Calculated properties

Formula	Symmetry	Functional	Remark	Result	measured
Al$_2$CS	I$\bar{4}$2d	r2SCAN	-	volume 15.2 Å³/atom	-
PrBO3	Pnma	G0W0 from r2SCAN	4f levels left out	calculated smallest direct gap from G₀W₀, neglecting the electron–hole interaction 7.58 eV	-
rock salt ScS	Fm$\bar{3}$m	phonons alone in r2SCAN, at 300 K	-	electron MFP at 300 K (r²SCAN, incl. SOC correction if any) 2.8 nm; phonon-limited electrical resistivity at 300 K 31.75 uOhm cm	resistivity = 20 μΩ cm (300 K)
Ni3AlO6	P-3m1	r2SCAN	-	hyperbolic bandwidth 0.00 eV; C* (CIE L*C*h) 5; CIELAB lightness 60; colour coordinate a* -5; b* component in CIE L*a*b* color space 1; lowest plasma energy ħω_p over all polarisations 0.21 eV	-